Relaxed structures from a DFT study of Rh on Hf's site in HfZrO4 (Cmmm)

They can include metastable forms and reference structures, such as a clean host or a free molecule. Learned potentials proposed many of the starting structures, and made any amorphous part.

A periodic cell (Hf11O48RhZr12, charge -2, atomic moments summing to 1 μB), relaxed in r2SCAN:
72
Lattice="6.855 -6.8707 0 -6.855 -6.8707 0 0 0 -9.7154" pbc="T T T"
O -1.354 -10.284 -9.712
O 1.352 -10.284 -9.713
Zr 0 -10.315 -8.091
O -3.439 -8.984 -8.1
O 3.437 -8.984 -8.1
O 0 -8.166 -8.093
Zr -3.482 -6.865 -8.113
Zr 3.479 -6.864 -8.113
O 0 -5.536 -8.101
O -3.445 -4.746 -8.087
O 3.443 -4.746 -8.087
Zr 0 -3.379 -8.105
O 0 -1.344 -8.053
O 0 -12.278 -7.863
Hf -0.001 -13.735 -6.51
Hf -3.425 -10.291 -6.477
Hf 3.424 -10.291 -6.477
O -1.364 -10.221 -6.451
O 1.362 -10.221 -6.451
O -4.765 -6.889 -6.463
O -2.085 -6.865 -6.483
Hf -0.001 -6.857 -6.487
O 2.083 -6.866 -6.482
O 4.763 -6.89 -6.463
O -1.353 -3.446 -6.478
O 1.352 -3.446 -6.477
O -0.001 -12.399 -4.857
Zr -0.001 -10.321 -4.858
O -0.001 -8.186 -4.857
Zr -3.403 -6.869 -4.859
Zr 3.402 -6.869 -4.858
O -0.001 -5.553 -4.859
O -3.45 -4.756 -4.871
O 3.447 -4.757 -4.871
Zr -0.001 -3.418 -4.859
O -0.001 -1.34 -4.859
O -3.449 -8.982 -4.846
O 3.448 -8.982 -4.845
O -4.764 -6.849 -3.253
O 4.763 -6.85 -3.253
O -1.364 -3.517 -3.265
O 1.362 -3.517 -3.265
O -1.353 -10.292 -3.239
O 1.352 -10.292 -3.238
O -2.085 -6.873 -3.234
Hf -0.001 -6.882 -3.229
O 2.084 -6.873 -3.233
Hf -3.426 -3.448 -3.24
Hf 3.423 -3.447 -3.24
Hf 0 -0.004 -3.206
O -0.001 -1.461 -1.853
O -0.002 -12.395 -1.663
Zr -0.002 -10.36 -1.61
O -3.444 -8.993 -1.629
O 3.443 -8.992 -1.629
O -0.001 -8.203 -1.615
Zr -3.481 -6.874 -1.603
Zr 3.481 -6.874 -1.602
O -0.001 -5.572 -1.623
O -3.438 -4.755 -1.616
O 3.438 -4.755 -1.616
Zr -0.001 -3.424 -1.624
Hf 3.427 -10.305 0
O -4.76 -6.87 -0.002
O -2.094 -6.869 0
Hf -0.001 -6.87 0
O 2.093 -6.87 -0.001
O 4.758 -6.869 0.001
Rh 6.854 -6.869 0
O -1.354 -3.454 -0.003
O 1.353 -3.455 -0.004
Hf 3.427 -3.434 0
